First-principles data

DFT (LDA) gives trigonal TaHf2S5Te (P3m1) (+0.8% biaxial strain in the (0001) plane) an average DOS within approximately ±0.2 eV of the Fermi level of 0.381 states/eV per atom.

DFT-PBEsol predicts that orthorhombic Ag2Ca (Imma) (+1% biaxial strain in the (001) plane) (remark: doubtful: the k-mesh, or the interpolation on it, may be too coarse) has an average DOS within approximately ±0.2 eV of the Fermi level of 0.382 states/eV per atom.

DFT-PBEsol predicts that Ru7Al3 (C2/m) has an average DOS within approximately ±0.2 eV of the Fermi level of 0.780 states/eV per atom.

DFT-r2SCAN predicts that cubic Co (cobalt) (Fm-3m) has an average DOS within approximately ±0.2 eV of the Fermi level of 0.650 states/eV per atom, an average band velocity magnitude at EF of 5.370 10⁵ m/s, a degree of spin polarisation around EF of -61.32 %, a G_VRH of 109.4 GPa, an isotropic Young's modulus in the Voigt–Reuss–Hill (VRH) scheme of 280.4 GPa and a second-order elastic constant C11 of 289.7 GPa. As measured, it has a Young's modulus of 199.7 GPa (β (fcc), 298 K) and a C11 of 225 GPa (298 K). As measured, Co (P63/mmc) has a shear modulus of 74.82 GPa (polycrystal, 298 K).

vdW-DF2 gives Ag3Ru4 (R-3m) (+2% biaxial strain in the (0001) plane) an average DOS within approximately ±0.2 eV of the Fermi level of 1.159 states/eV per atom, a strain energy of 13.16 meV per atom and an average in-plane normal stress (+ tensile, − compressive) of 5.721 GPa.

revTPSS gives Pt3Ge (I4/mcm) (at 6 GPa) (remark: doubtful: the average over energy may be far from the value at the Fermi level itself, and can even change the other way) an average DOS within approximately ±0.2 eV of the Fermi level of 0.249 states/eV per atom.

DFT-HSE06 gives Pd3Cu3Sn2 (Pmmm) (on the lattice of Ni3Cu3Sn2) an average DOS within approximately ±0.2 eV of the Fermi level of 0.305 states/eV per atom.

DFT-PBEsol gives cubic NbSrF6 (Fm-3m) (-1.2% uniaxial strain along [110]) an average DOS within approximately ±0.2 eV of the Fermi level of 1.738 states/eV per atom, a strain energy of 0.442 meV per atom and a uniaxial stress (+ tensile, − compressive) of -0.285 GPa.

OFR2 predicts that orthorhombic Ni3Ta (Pmmn) (-0.5% biaxial strain in the (001) plane) has an average DOS within approximately ±0.2 eV of the Fermi level of 0.612 states/eV per atom.

SCAN+rVV10 predicts that trigonal Co2MgCaSi2 (P-3m1) (at 6 GPa) (remark: doubtful: the average over energy may be far from the value at the Fermi level itself, and can even change the other way) has an average DOS within approximately ±0.2 eV of the Fermi level of 0.305 states/eV per atom and a degree of spin polarisation around EF of 29.66 %.

DFT-PBEsol gives monoclinic CoZr2Si2 (C2/m) (+0.75% uniaxial strain along [001]) an average DOS within approximately ±0.2 eV of the Fermi level of 0.708 states/eV per atom, a strain energy of 0.673 meV per atom and a uniaxial stress (+ tensile, − compressive) of 1.831 GPa.

DFT-PBEsol predicts that rhombohedral lanthanum cobaltite (+1% biaxial strain in the (0001) plane, other dimensions held) has an average DOS within approximately ±0.2 eV of the Fermi level of 0.523 states/eV per atom, a strain energy of 2.787 meV per atom and an average in-plane normal stress (+ tensile, − compressive) of 4.481 GPa.

DFT-r2SCAN gives Ni (nickel) (+1.5% biaxial strain in the (110) plane) an average DOS within approximately ±0.2 eV of the Fermi level of 1.432 states/eV per atom, an average band velocity magnitude at EF of 3.180 10⁵ m/s, a degree of spin polarisation around EF of -80.63 % and a highest spin magnetic moment among all atomic sites of 0.766 μ_B. Measurements on unstrained Ni (Fm-3m) find an ordered moment of 0.62 μB (for Ni, neutron scattering).

WC gives hexagonal ScZrP4 (P6/mmm) an average DOS within approximately ±0.2 eV of the Fermi level of 0.536 states/eV per atom.

r²SCAN+D3(BJ) gives monoclinic ReW2SSe5 (Cm) an average DOS within approximately ±0.2 eV of the Fermi level of 0.432 states/eV per atom.

BLYP predicts that ZrIrCo4 (F-43m) has an average DOS within approximately ±0.2 eV of the Fermi level of 1.266 states/eV per atom, a degree of spin polarisation around EF of -64.86 % and a highest spin magnetic moment among all atomic sites of 1.424 μ_B.

rSCAN predicts that tetragonal Ag2Pd5Te (I4mm) (+1.2% uniaxial strain along [001]) has an average DOS within approximately ±0.2 eV of the Fermi level of 0.422 states/eV per atom.

MS1 predicts that trigonal IrRuMoO6 (P3m1) (-2.4% biaxial strain in the (0001) plane) has an average DOS within approximately ±0.2 eV of the Fermi level of 0.400 states/eV per atom, a degree of spin polarisation around EF of -9.36 % and a highest spin magnetic moment among all atomic sites of 1.716 μ_B.

rVV10 gives rhombohedral TcF6 (technetium hexafluoride) (R-3) (remark: doubtful: a missing or small moment may come from starting with too little spin, or none) an average DOS within approximately ±0.2 eV of the Fermi level of 1.747 states/eV per atom.

DFT (LDA) gives rhombohedral AlZnCoBa (R3m) (+3% biaxial strain in the (11-20) plane) an average DOS within approximately ±0.2 eV of the Fermi level of 0.801 states/eV per atom and an average band velocity magnitude at EF of 3.154 10⁵ m/s.

BLYP predicts that tetragonal Ag3Ta2 (I4/mmm) has an average DOS within approximately ±0.2 eV of the Fermi level of 0.803 states/eV per atom.

DFT-HSE06 predicts that orthorhombic CuPdCa (Imma) has an average DOS within approximately ±0.2 eV of the Fermi level of 0.244 states/eV per atom.

BLYP predicts that orthorhombic Li2RhO3 (lithium rhodate(IV)) (Immm) has an average DOS within approximately ±0.2 eV of the Fermi level of 0.507 states/eV per atom.

DFT-HSE06 predicts that tetragonal AgNiRhMo (P4mm) has an average DOS within approximately ±0.2 eV of the Fermi level of 0.731 states/eV per atom and an average band velocity magnitude at EF of 4.267 10⁵ m/s.

DFT-r2SCAN predicts that Mo5Ni4 (I4/mmm) (+2% uniaxial strain along [110], other dimensions held) has an average DOS within approximately ±0.2 eV of the Fermi level of 0.916 states/eV per atom, a strain energy of 5.054 meV per atom and a uniaxial stress (+ tensile, − compressive) of 6.209 GPa.

DFT-r2SCAN predicts that 1T-PdSe2 (P-3m1) (+3.6% shear strain between [0001] and [1-100]) has an average DOS within approximately ±0.2 eV of the Fermi level of 0.375 states/eV per atom, an average band velocity magnitude at EF of 5.032 10⁵ m/s, a strain energy of 1.289 meV per atom and a shearing stress of 0.576 GPa.

DFT-r2SCAN gives orthorhombic Pt5PdGe3 (Amm2) an average DOS within approximately ±0.2 eV of the Fermi level of 0.210 states/eV per atom.

DFT-r2SCAN predicts that cubic WYF6 (Fm-3m) has an average DOS within approximately ±0.2 eV of the Fermi level of 1.712 states/eV per atom.

DFT-r2SCAN predicts that cubic MoHfSr2O6 (Fm-3m) (remark: doubtful: a missing or small moment may come from starting with too little spin, or none) has an average DOS within approximately ±0.2 eV of the Fermi level of 0.448 states/eV per atom.

vdW-DF predicts that PtTa2Te6 (C2/m) (at 1 GPa) has an average DOS within approximately ±0.2 eV of the Fermi level of 0.444 states/eV per atom.

SCAN predicts that Cd4HgO5 (I4/m) has an average DOS within approximately ±0.2 eV of the Fermi level of 0.141 states/eV per atom.

SCAN gives hcp tantalum an average DOS within approximately ±0.2 eV of the Fermi level of 1.242 states/eV per atom.